First-principles data

Mn₃N₂ (manganese(II) nitride) (space group I4/mmm), under uniaxial strain of -1.5% in the [001] direction / PBEsol+DMFT (remark: not the ground state) / calculated bandgap 0.0 eV
NaGeP (space group R3m) / DFT-HSE06 / calculated bandgap 1.2 eV
HfSn₃S₄Te₄ (space group C2) / DFT-HSE06 / calculated bandgap 0.0 eV
Fe₅Co₆Ga (space group Cmmm), applied [001]–[010] shear of +0.75% / DFT-r2SCAN / calculated bandgap 0.0 eV
Sr₂FeZnO₆ (space group Fm3̄m), at a pressure of 9 GPa / DFT (LDA) / calculated bandgap 0.0 eV
Sr₃HfGeO₇ (space group I4mm) / DFT-r2SCAN / calculated bandgap 3.3 eV
Mn4SnC2As (space group P-6m2) / PBEsol+DMFT (remark: not the ground state) / calculated bandgap 0.0 eV
Ga₂S₃ (gallium sesquisulfide) (space group R3̄m) / LDA (VWN) (remark: doubtful: the gap is so narrow that the bands may be crossed or inverted) / calculated bandgap 0.1 eV; vs experimental value: Ga2S3 (Cc): band gap = 3.4 eV
B2 TiPt (space group Pm3̄m) / DFT-HSE06 / calculated bandgap 0.0 eV
BaCoSe2O8 (space group R-3), spins parallel / DFT-HSE06 / calculated bandgap 3.9 eV
fluorite-type AuIn₂, +3% (110) biaxial strain, out-of-plane dimension fixed / DFT-HSE06 / calculated bandgap 0.0 eV; vs experimental value: unstrained AuIn2 (Fm-3m): band gap = 0 eV (a metal, no gap)
Sr3Au2Sn3Pb (space group P-1), P1 order with 0% unlike pairs / DFT-HSE06 / calculated bandgap 0.0 eV
RbBrF (space group I4/mmm), constrained to the RbClF lattice / DFT-r2SCAN / calculated bandgap 2.9 eV
Ac₂SeTeBr₂ (space group P3̄m1) / DFT-HSE06 / calculated bandgap 1.3 eV
AgAlTe2 (space group I-42d), +1.5% biaxial strain in the (100) plane / DFT-HSE06 / calculated bandgap 2.0 eV; vs experimental value: unstrained AgAlTe2 (I-42d): band gap = 2.35 eV
VFePd₄ (space group Cmmm), constrained to the NbFePd₄ lattice / DFT-r2SCAN (remark: doubtful) / calculated bandgap 0.0 eV